First-principles data

Calculations on RbMg4Sb3 [P4/mmm] with HSE06 yield a calculated widest gap near the Fermi level of 1.237 eV and a calculated gap between filled and empty levels of 1.237 eV.

In experiments on Sr2MgMoO6 (P-1), the optical gap is 2.7 eV (at room temperature, from the onset of optical absorption). Calculations on triclinic Sr2MgMoO6 with DD-RSH-CAM yield a calculated widest gap near the Fermi level of 4.772 eV and a calculated gap between filled and empty levels of 4.772 eV.

Calculations on Bi1 Ca2 Cd1 Sb1 [Cmc21] with r2SCAN yield a calculated widest gap near the Fermi level of 0.492 eV and a calculated gap between filled and empty levels of 0.492 eV.

Calculations on ordered Sr0.2Ca0.8S [C2/m] with HSE06 yield a calculated widest gap near the Fermi level of 3.413 eV and a calculated gap between filled and empty levels of 3.413 eV.

Calculations on a neutral O interstitial in LaBSiO5 [P31] (24-atom cell) with HISS yield a calculated widest gap near the Fermi level of 7.269 eV and a calculated gap between filled and empty levels of 7.269 eV.

Measurements on Ag1 Al1 O2 (orthorhombic β, Pna21) find a band gap of 2.95 eV. Calculations on Ag1 Al1 O2 [I-42d] with HSE06 yield a calculated widest gap near the Fermi level of 2.319 eV and a calculated gap between filled and empty levels of 2.319 eV.

With HSE06, we obtain for an Al dopant on a Si site (site 4 of 5) in ordered Ge0.125Si0.875 [Pmma] (substituted fraction x = 1/28) a calculated widest gap near the Fermi level of 0.770 eV and a calculated gap between filled and empty levels of 0.000 eV.

Calculations on K1 Lu1 O2 [R-3m] with rSCAN yield a calculated widest gap near the Fermi level of 4.255 eV and a calculated gap between filled and empty levels of 4.255 eV.

When Bi2 O6 Sr1 (P-31m) is measured, the band gap is 1.93 eV (PbSb2O6 type). Calculations on Bi2 O6 Sr1 [P-31m] with rev-vdW-DF2 yield a calculated widest gap near the Fermi level of 1.896 eV and a calculated gap between filled and empty levels of 1.431 eV.

Measurements on Cd0.4Zn0.6Te (alloy, zinc blende, F-43m) find an optical gap of 1.7 eV (film, direct; thermally evaporated, annealed at 400 C in Ar, UV-VIS-NIR spectroscopy). Calculations on Cd2Zn3Te5 [Cm] with HSE06 yield a calculated widest gap near the Fermi level of 1.793 eV and a calculated gap between filled and empty levels of 1.793 eV.

Calculations on alpha-SrSiO3 [C2/c] with GW (G0W0 from r2SCAN) yield a calculated widest gap near the Fermi level of 7.312 eV and a calculated gap between filled and empty levels of 7.312 eV.

Calculations on the neutral O vacancy (next to 3 Ga and 1 In) in Ga2 In2 O8 Sn1 [C2/m] (39-atom supercell) with SCAN0 yield a calculated widest gap near the Fermi level of 2.723 eV and a calculated gap between filled and empty levels of 2.723 eV.